First-principles data

## monoclinic Pd2Ni2GeSi3 (#6), -1% (001) biaxial strain
SevenNet-l3i5 (machine-learned potential) results
mean atomic volume: 14.0 A^3/atom

## Zr4Al2CN (P-3m1)
PET-OMat-S (machine-learned potential) results
lowest zone-centre optic mode frequency (negative when imaginary): 67.04 cm^-1

## trigonal MoSi3C4 (#156)
MACE-MPA-0 (machine-learned potential) results
formation enthalpy: -0.05 eV atom⁻¹

## monoclinic Sc3Al2BN6 (#8)
DFT-PBEsol results
Sc-site bond length averaged over the 4 nearest neighbours: 2.093 Å

## LaYCu2Sb4 (P4mm)
r²SCAN+rVV10 results
mean atomic volume: 23.6 A^3/atom

## B1 CrN
DFT-PBE results
remark: not the ground state
formation enthalpy: -0.33 eV atom⁻¹
experiment: formation enthalpy = -125 kJ/mol (face centred cubic)

## MoSTe (R3m), +3.6% biaxial strain in the (0001) plane
rev-vdW-DF2 results
strain energy: 32.28 meV atom⁻¹
mean biaxial stress (tension positive): 6.291 GPa

## monoclinic indium gallium aluminum nitride InGaAl2N4 (#8)
r²SCAN+rVV10 results
calculated minimum direct band gap: 2.139 eV

## monoclinic titanium platinum nickel silicide TiPt2NiSi4 (#6)
MACE-MPA-0 (machine-learned potential) results
G_VRH: 54.96 GPa
aggregate Young's modulus Y (VRH): 147.1 GPa

## Sn2SO5 (C2/m)
DFT (r2SCAN) results
ρ_calc: 4.953 g/cm³
mean nearest-neighbour (NN) spacing: 1.761 Å
length of lattice vector a: 13.76 Å
unit-cell parameter b: 5.554 Å
c-axis lattice parameter: 6.882 Å
lattice parameter β (conventional cell): 117.0 °
experiment: Sn2SO5 (P-421c): density = 4.35 g/cm³ (calculated from X-ray cell)

## rhombohedral Mn3SeO6 (#148)
CHGNet 0.3.0 (machine-learned potential) results
lowest zone-centre optic mode frequency (negative when imaginary): 94.17 cm^-1

## orthorhombic intermetallic Fe3Co2 (#69), +1.5% (001) biaxial strain
DFT (LDA) results
average DOS within approximately ±0.2 eV of the Fermi level: 1.300 states/eV per atom
DOS spin polarization near E_F: -36.78 %
maximum spin magnetic moment on a single atom: 2.417 μ_B

## Ni2SiGe (Pmc21)
WC results
calculated electronic band gap: 0.00 eV

## Ge3Si (P-6m2), +2% uniaxial strain along [0001]
DFT-PBEsol results
strain energy: 4.332 meV atom⁻¹
applied uniaxial stress (σ > 0 for tension): 3.179 GPa

## Si-III
WC results
remark: doubtful
Debye temperature derived from elastic moduli: 614.9 K
experiment: Debye temperature = 517 K (polycrystal, calorimetric, low-temperature heat capacity)

## rhombohedral potassium titanium sulfide KTiS2 (#166)
DFT-PBEsol results
magnetic moment per atom: 0.00 μB/atom